| Formula | Space group | System | Method | Remark | Result | experimental value |
|---|---|---|---|---|---|---|
| orthorhombic iridium diboride (IrB₂) | Pmmn, no. 59 | - | vdW-DF | - | density of states within about 0.2 eV of the Fermi level 0.271 states/eV per atom | - |
| monoclinic NbTiW₄CN₅ | Pm, no. 6 | - | MACE-MPA-0 (machine-learned potential) | - | volume 10 Å³/atom | - |
| monoclinic Hf₂TiPtSe₈ | P2/m, no. 10 | P = 2 GPa | vdW-DF-cx | doubtful: the average over energy may be far from the value at the Fermi level itself, and can even change the other way | density of states within about 0.4 eV of the Fermi level 0.229 states/eV per atom | - |
| Na2BrI | P4/mmm | P2/m order with 67% unlike pairs | MACE-MPA-0 (machine-learned potential) | - | volume 31 Å³/atom | - |
| monoclinic ZrPtS₄ | P2/m, no. 10 | - | r2SCAN+D3(BJ) | - | mean electron mass 0.45 m_e | - |
| tetragonal AgInGa₅ | P4/mmm, no. 123 | +1.2% equibiaxial strain in (110) | HSE06 | - | volume 21 Å³/atom | - |
| monoclinic TiTeSe₂ | Pm, no. 6 | - | HSE12s | doubtful: the average over energy may be far from the value at the Fermi level itself, and can even change the other way | density of states within about 0.2 eV of the Fermi level 0.102 states/eV per atom | - |
| W3S2 | I4/mmm | - | r2SCAN | - | density of states within about 0.2 eV of the Fermi level 0.770 states/eV per atom | - |
| monoclinic cesium tetrafluoroantimonate (CsSbF₄) | C2, no. 5 | - | HSE06 | - | volume 23 Å³/atom | CsSbF4 (Pbam): volume 20.03 Å³/atom (diffraction) |
| tetrafluoromethane phase II | - | - | vdW-DF-C09 | - | computed smallest direct gap 11.50 eV | - |
| hexagonal BaNi₂Ge | P6₃/mmc, no. 194 | - | HISS | - | density of states within about 0.2 eV of the Fermi level 0.593 states/eV per atom | - |
| monoclinic C₂₆H₁₂Cl₄GaS₁₄ | P2₁/m, no. 11 | - | r2SCAN+rVV10 | doubtful: the average over energy may be far from the value at the Fermi level itself, and can even change the other way | density of states within about 0.4 eV of the Fermi level 0.054 states/eV per atom | - |
| orthorhombic La₃Ag₂NiGa₂Sn | Imm2, no. 44 | - | r2SCAN | - | volume 23 Å³/atom | - |
| tetragonal MgSnSe₂ | P4/mmm, no. 123 | - | WC | - | energy of formation -0.9 eV/atom | - |
| hexagonal Sc₃CuSnSe₇ | P6₃, no. 173 | - | CAM-B3LYP | - | computed smallest direct gap 4.581 eV | - |
| cubic NiCu | Pm-3m, no. 221 | - | EAM (force field) | - | volume 12 Å³/atom | - |